Calculated properties

compound, space group, case, experiment, functional, remark, result
defect chalcopyrite cadmium indium selenide, -, -, -, PET-MAD-S 1.6 (machine-learned potential), -, atomic volume 29.3 Å^3/atom
In2Ga8As5Sb5, Cm, -1% biaxial strain in the (001) plane, -, GGA-PBEsol, doubtful, energy difference ΔE with respect to the unstrained lattice 1.771 meV per atom
monoclinic sodium carbonate, -, +0.75% (001) biaxial strain, -, GGA-PBE, doubtful, harmonic mean of the directional hole effective masses 3.262 m0
FeSi-type RuGe, -, -1% (111) biaxial strain, -, SevenNet-0 (machine-learned potential), -, energy difference ΔE with respect to the unstrained lattice 1.298 meV per atom; avg. in-plane stress (+ = tension) -1.503 GPa
CdCo2O3, P21/m, -, -, PBE+U, -, atomic volume 15.3 Å^3/atom
barium zirconium sulfide, Pnma, lattice fixed to that of BaZrSe3, "unstrained BaZrS3 (Pnma): Young's modulus = 84.2 GPa (single crystal, nanoindentation)", r²SCAN, -, isotropic shear modulus μ (Hill approximation) 20.74 GPa; Young's modulus (Voigt–Reuss–Hill average) 50.05 GPa; Poisson's ratio ν_H in the Hill approximation 0.206; polycrystalline longitudinal elastic wave velocity v_l 3.809 km/s; v_t (polycrystal) 2.317 km/s
MoReSe4, P-6m2, -, -, DFT-LDA, doubtful: it includes the strain energy of another functional's geometry, enthalpy of formation -0.35 eV/atom
Ge2S3Se, -, two-dimensional crystal, -, GGA-PBEsol, doubtful: the gap is so narrow that the bands may be inverted, electron effective mass m* 0.27 m0